formula, space group, case, theory, remark, result, measured
alpha-NaVO3, C2/c, +2% biaxial strain in the (001) plane, GGA-PBE, -, calculated smallest direct gap 3.196 eV, "unstrained NaVO3 (C2/c): band gap = 3.1 eV (powder, 295 K, diffuse reflectance)"
CuPt-ordered InGaAs2, R3m, -, PBE+D3(BJ), doubtful: it includes the strain energy of another functional's geometry, energy relative to the Cm structure 1.86 meV/atom, -
orthorhombic ZrGe3O8, C222, "(100) plane strained biaxially by -3%, remaining dimensions unchanged", GGA-PBE, -, electron effective mass 0.39 electron masses, -
hexagonal Na2CdSnO4, P-6m2, -, MACE-MPA-0 (machine-learned potential), -, formation energy -1.48 eV per atom, -
orthorhombic ordered Ta0.5Nb0.5P, Imm2, (001) plane strained biaxially by +2%, GGA-PBEsol, -, longest distance from P to its first shell of neighbours 2.554 Å; strain normal to the (001) plane -1.751 %, -
tetragonal Pb2HfTiO6, P4/mmm, -, GGA-PBEsol, -, lattice constant a 4.040 Å; lattice constant c 7.991 Å; density 9.378 g/cm³; mean distance to the nearest neighbour 2.136 Å; shortest distance from Pb to its first shell of neighbours 2.770 Å; longest distance from Pb to its first shell of neighbours 2.914 Å, -
AgLaI4, Pmc21, on the lattice of NaLaI4, HSE06@PBE, -, calculated smallest direct gap 3.221 eV, -
hexagonal Ta2NbN3, P6_3/mmc, -, PW91, doubtful: it includes the strain energy of another functional's geometry, formation energy -1.00 eV per atom, -
monoclinic ordered InSe0.25S0.75, Pm, -, WC, "doubtful: the k-points may have missed a band edge, or a crossing of bands", calculated band gap 0.77 eV, -
monoclinic ZrNbTi2Ge2Si6, C2, -, PET-OMat-S (machine-learned potential), -, volume 15.5 Å³ per atom, -
ScInN2, P3m1, at 5 GPa, GGA-PBEsol, doubtful, hole mass (harmonic mean over directions) 1.540 m_e; elastic constant C33 146.5 GPa; Poisson's ratio (Hill average) 0.373; longitudinal speed of sound in a polycrystal 6.200 km/s, -
TiHfCo2Si2, P21/m, -, GGA-PBE, -, formation energy -0.83 eV per atom, -
cubic Rb3Sb, Fm-3m, at 2 GPa, r²SCAN, without LO-TO splitting, highest zone-center phonon 99 cm⁻¹, -
tetragonal La2Pd3IrGa4, P4mm, -, r²SCAN, doubtful: it includes the strain energy of another functional's geometry, formation energy -0.86 eV per atom, -
trigonal WSeS, P-3m1, uniaxial [1-100] strain of +1.2%, PBE+D3(BJ), -, "hole mass (harmonic mean over directions) 0.705 m_e; energy relative to the unstrained cell 1.713 meV/atom; uniaxial stress, positive in tension 2.523 GPa", -
anti-K2NiF4-type Sr4Sb2O, -, -, GGA-PBE, -, density 4.649 g/cm³; mean distance to the nearest neighbour 2.872 Å; lattice constant a 5.005 Å; lattice constant c 17.40 Å; mean distance from the Sb site to its 9 nearest neighbours 3.506 Å, -